First-principles data

## AlAs<sub>4</sub>GaHgSi(110) in Pc, no. 7
DFT-r2SCAN results
surface energy: 0.50 J/m2

## TaWB2 in Pmc21
DFT-r2SCAN results
bulk modulus: 329 GPa
measured: Ta0.5W0.5B (alloy, Cmcm): bulk modulus = 337 GPa (radial X-ray diffraction in a diamond-anvil cell)

## As<sub>2</sub>CuLaZn(01-11) in P3m1, no. 156
DFT-r2SCAN results
surface energy: 0.51 J/m2

## Na5Cu3Ti4O12 in C2/m
r2SCAN+U results
theoretical least direct gap: 2.26 eV

## GeMn<sub>2</sub>O<sub>6</sub> in P4<sub>2</sub>/mnm, no. 136
DFT-HSE06 results
magnetic moment: 0.00 μB/atom

## silicon dicarbide in P4<sub>2</sub>/mmc, no. 131
DFT-r2SCAN results
volume: 14.2 Å³/atom

## In<sub>8</sub>P<sub>7</sub>Sb(10-10) in P3m1, no. 156
r2SCAN+rVV10 results
surface energy: 0.66 J/m2

## BaPbLuTaO6 in R3, (01-15) surface
DFT-r2SCAN results
surface energy: 1.14 J/m2

## O<sub>14</sub>W<sub>5</sub> in Cmmm, no. 65
DFT-r2SCAN results
magnetic moment: 0.00 μB/atom

## Dy6WO12 in P21/c
DFT-r2SCAN results
shear modulus: 68 GPa
Young's modulus: 178 GPa

## CrFKMgO<sub>4</sub> in Pna2<sub>1</sub>, no. 33
DFT-HSE06 results
theoretical band gap: 4.22 eV

## InPS<sub>2</sub>Zn<sub>2</sub> in Pca2<sub>1</sub>, no. 29, temperature: 300
Boltzmann equation in r2SCAN+rVV10 results
mean lattice thermal conductivity in r2SCAN with dispersion forces at 300 K: 18.8 W/(m K)
lattice thermal conductivity in its worst direction at 300 K by the Boltzmann equation in r2SCAN: 17.62 W/(m K)
ratio of the best direction's lattice thermal conductivity to the worst's at 300 K by the Boltzmann equation in r2SCAN: 1.19
mean width of the phonons, as a share of their frequency, at 300 K by the Boltzmann equation in r2SCAN: 1.50 %
share of the lattice thermal conductivity that is tunnelling between modes at 300 K by the Boltzmann equation in r2SCAN: 1.00 %

## KSbSn in R-3m, no. 166
r2SCAN+rVV10 results
theoretical band gap: 0.56 eV
measured: KSbSn (P63mc): band gap = 0.54 eV (powder, diffuse reflectance)

## FeKO<sub>4</sub>Pt in P2/m, no. 10, temperature: 300
Boltzmann equation in r2SCAN+U results
mean width of the phonons, as a share of their frequency, in r2SCAN+U at 300 K: 1.9 %
share of the lattice thermal conductivity that is tunnelling between modes at 300 K by the Boltzmann equation in r2SCAN+U: 1.81 %

## BePtS<sub>2</sub> in P4<sub>2</sub>/mmc, no. 131, carriers: both
a thermal average over PBEsol's bands (fitted to HSE06's, with spin-orbit coupling) results
electrons' conductivity mass on HSE06's bands: 0.335 mₑ

## Bi<sub>2</sub>S<sub>4</sub>Sr in Pnma, no. 62, treated as non-magnetic
DFT-r2SCAN results
formation energy: -0.96 eV/atom

## Co<sub>2</sub>S<sub>3</sub>Zn in I-4m2, no. 119
r2SCAN+rVV10 results
formation energy: -0.64 eV/atom

## orthorhombic polyethylene (CH<sub>2</sub>)
HSE06+D3 results
volume: 7.3 Å³/atom

## Bi<sub>3</sub>O<sub>7</sub>Ta(110) in Cmcm, no. 63
DFT-r2SCAN results
remark: perhaps lowered by a distortion
surface energy: 0.62 J/m2

## Al<sub>2</sub>F<sub>3</sub>H<sub>3</sub> in R32, no. 155, temperature: 300
DFT-r2SCAN results
lattice thermal conductivity in its best direction at 300 K by the Boltzmann equation in r2SCAN: 23.62 W/(m K)
mean lattice thermal conductivity with one isotope of each element at 300 K by the Boltzmann equation in r2SCAN: 18.77 W/(m K)
share of the heat-carrying phonons' scattering that is by four-phonon collisions at 300 K by the Boltzmann equation in r2SCAN: 6.5 %
free path beyond which half of the heat is carried at 300 K by the Boltzmann equation in r2SCAN: 32.5 nm
lattice thermal conductivity along a at 300 K by the Boltzmann equation in r2SCAN: 16.32 W/(m K)
lattice thermal conductivity along b at 300 K by the Boltzmann equation in r2SCAN: 16.32 W/(m K)

## BiLa<sub>3</sub>S<sub>6</sub> in Pmn2<sub>1</sub>, no. 31
DFT-r2SCAN results
shear modulus: 29 GPa
Young's modulus: 77 GPa

## BiS<sub>3</sub>Sb in C2/m, no. 12
DFT-r2SCAN results
formation energy: -0.33 eV/atom

## zirconium selenite in P2<sub>1</sub>, no. 4
r2SCAN+rVV10 results
volume: 15.0 Å³/atom

## C<sub>3</sub>Sc<sub>4</sub> in I-43d, no. 220, carriers: electrons
PBEsol, with the gap widened to HSE06's results
electronic permittivity with the gap widened to HSE06's: 16.6
static permittivity with the gap widened to HSE06's: 57.4